With r2SCAN+rVV10, we obtain for RbGaSnTe4 (Ama2) a computed least direct gap of 0.77 eV. With DFT-HSE06, we obtain for Cs2SnAs2 (Ibam) a computed least direct gap of 2.01 eV. With HSE06+D3, we obtain for KTh2S4Cl (I4/mcm) a computed least direct gap of 2.30 eV and a density of 5.61 g/cm³. Calculations on Cs3Ca2H7 (I4/mmm) with DFT-PBE yield a computed least direct gap of 3.01 eV. Measurements on TlHgCl3 (Pnma) find a band gap of 2.74 eV (single crystal, 292 K, optical absorption edge). With DFT-HSE06, we obtain for TlHgCl3 (Pnma) a computed least direct gap of 3.76 eV. With DFT-r2SCAN, we obtain for TlTiB2O5F (Cc) a computed least direct gap of 2.92 eV. Calculations on Mn4AsCl5 (P2/m) with r2SCAN+U+rVV10 yield a computed least direct gap of 2.34 eV. Calculations on MgMnO2(OH)2 (Fdd2) with DFT-PBE yield a computed least direct gap of 1.64 eV. With DFT-HSE06, we obtain for CsLiSiP2 (I-4m2) a computed least direct gap of 1.32 eV. Calculations on PbPdO2 (Imma) with HSE06+D3 yield a computed least direct gap of 1.36 eV, a density of 9.83 g/cm³ and an energy above competing phases of -34 meV/atom. Calculations on Ga2(BO3)F3 (P21212) with DFT-HSE06 yield a computed least direct gap of 6.48 eV. With DFT-HSE06, we obtain for AgCd2GaTe4 (I-42m) a computed least direct gap of 1.35 eV.